First-principles data

DFT (PBEsol) predicts that InN has a volume per atom of 15.5 Å^3/atom. When InN (P63mc) is measured, the volume is 15.39 Å³/atom (diffraction). r2SCAN meta-GGA predicts that La2Sc2PbSi (I4mm, No. 107) has an average DOS within approximately ±0.2 eV of the Fermi level of 1.250 states/eV per atom. r²SCAN0 gives ZnIn2Se4 (Ama2, No. 40) (remark: doubtful: it includes the strain energy of another functional's geometry) a total-energy difference E − E(ordered I-4) of 12.82 meV per atom. DFT (PBE) predicts that Sc2GaN3 (P-3m1, No. 164) has a CBM effective mass of 0.40 m0. DFT (PBE) gives CsBiF6 (R-3, No. 148) (biaxial ε∥ = -0.5%, (0001) plane) a static dielectric constant of 5.9. DFT (PBEsol) gives BaZrO3 (Cmcm, No. 63) (using the SrZrO3 cell parameters) an average nearest-neighbor distance of 2.190 Å and an avg. 1NN shell distance (Ba site) of 2.818 Å. DFT (PBE) predicts that a sheet of Zn2NI has a calculated Eg^dir of 0.706 eV. DFT (PBE) gives SrBiSbO6 (P312, No. 149) a CBM effective mass of 0.44 m0. DFT (PBEsol) gives Mo2N (I41/amd) (-0.5% biaxial strain in the (001) plane) an out-of-plane strain ε⊥ for the (001) orientation of 0.516 %. WC predicts that RhCuAl4 (P4/mmm, No. 123) (remark: doubtful: it includes the strain energy of another functional's geometry) has an enthalpy of formation of -0.36 eV per atom. DFT-LDA gives WPBr (P-6m2, No. 187) (external pressure of 1 GPa) an average DOS within approximately ±0.2 eV of the Fermi level of 0.771 states/eV per atom. DFT-LDA gives AgCuPdSn (F-43m, No. 216) (using the AgCuNiSn cell parameters) an average DOS within approximately ±0.2 eV of the Fermi level of 0.285 states/eV per atom and a mean Fermi velocity ⟨vF⟩ of 11.40 10⁵ m/s. rSCAN predicts that KFeF3 (P4/mmm, No. 123) has an average DOS within approximately ±0.4 eV of the Fermi level of 0.674 states/eV per atom and a maximum atom-resolved spin moment of 3.694 μB. In experiments on KFeF3 (perovskite, Pm-3m), the ordered moment is 4.4 μB (for Fe, neutron diffraction). HSE06 hybrid DFT predicts that SnGeSi2O8 (Pmmm, No. 47) has a calculated Eg^dir of 3.676 eV. DFT (PBEsol) gives Cu4CdZnSn2S8 (P-42m, No. 111) a unit-cell edge length a of 5.448 Å, a lattice parameter c of 10.82 Å, a mass per unit volume of 4.785 g cm⁻³ and an average nearest-neighbor distance of 2.316 Å. PBE+D3 predicts that 2H-InAs (biaxial ε∥ = +1%, (11-20) plane) (remark: without LO-TO splitting) has a top zone-centre optical mode of 206 cm-1. As measured, InAs (P63mc) has a highest zone-centre phonon of 217.2 cm⁻¹ (nanostructure, 78 K, Raman scattering). PET-OMat-S (machine-learned potential) gives MnFe7 (P2/m, No. 10) (biaxial ε∥ = +3%, (001) plane) an elastic strain energy of 17.14 meV per atom and a mean in-plane stress σ∥ (positive = tensile) of 7.710 GPa. PET-OMat-S (machine-learned potential) predicts that CoNiRu (Imm2, No. 44) has a lowest Γ-point phonon frequency excluding acoustic modes (imaginary reported as negative) of 174.3 cm-1. DFT (PBEsol) predicts that Lu2Ge2O5 (P-3m1) (at 8 GPa) has a volume per atom of 12.9 Å^3/atom. r2SCAN meta-GGA predicts that SrCa2MgSi2 (Pmn2_1, No. 31) (remark: doubtful: it includes the strain energy of another functional's geometry) has an enthalpy of formation of -0.40 eV per atom. MACE-MPA-0 (machine-learned potential) predicts that MoVSe4 (Cmmm, No. 65) has a volume per atom of 21.5 Å^3/atom. GFN1-xTB (tight binding) gives Ge3Si13 (Cm, No. 8) (biaxial ε∥ = -1.6%, (001) plane) a mh* (harmonic average over directions) of 0.275 m0, an elastic strain energy of 5.393 meV per atom and a mean in-plane stress σ∥ (positive = tensile) of -2.441 GPa. AM05 gives Pt2TlS3 (P-3m1) (+1.5% biaxial strain in the (0001) plane) an elastic strain energy of 3.517 meV per atom and a mean in-plane stress σ∥ (positive = tensile) of 1.778 GPa. DFT (PBEsol) predicts that wurtzite-derived beta-CuGaO2 (remark: doubtful: the gap is so narrow that the bands may be crossed or inverted) has a calculated Eg^dir of 0.145 eV. As measured, it has an optical gap of 1.47 eV (at an unstated temperature, by diffuse reflectance, on a powder). DFT (PBE) gives matlockite-type BaFCl (P4/nmm) a static dielectric constant of 10.0. DFT (PBEsol) gives orthorhombic TiNiSi (Pnma, No. 62) (biaxial ε∥ = -1%, (010) plane) a unit-cell edge length a of 6.032 Å, a unit-cell parameter b of 3.660 Å, a lattice parameter c of 6.883 Å, a mass per unit volume of 5.886 g cm⁻³, an average nearest-neighbor distance of 2.373 Å and a shortest Si–neighbor distance in the first coordination shell of 2.281 Å. Experimentally, TiNiSi (Pnma) has a = 6.139 Å (powder, Guinier X-ray diffraction, on the paper's own axes). PBE+U predicts that NaVSi2O6 (C2/c, No. 15) has a maximum atom-resolved spin moment of 1.890 μB. PET-OMAD-S (machine-learned potential) gives Al2PAs (P3m1) a volume per atom of 21.6 Å^3/atom. rigid-ion Morse (force field) gives ZnAl2O4 spinel (Fd-3m, No. 227) (uniaxial [001] strain of -1.6%) an elastic strain energy of 1.008 meV per atom and a σ (uniaxial, tension positive) of -2.128 GPa. HSE06 hybrid DFT gives a nanosheet of Bi2In2SeTe5 a calculated Eg^dir of 1.176 eV. vdW-DF2 predicts that ZrPtS4 (P2/m) (-0.75% biaxial strain in the (100) plane) has a CBM effective mass of 0.44 m0. DFT-LDA predicts that CuZr (R-3m, No. 166) has a calculated band gap Eg of 0.00 eV.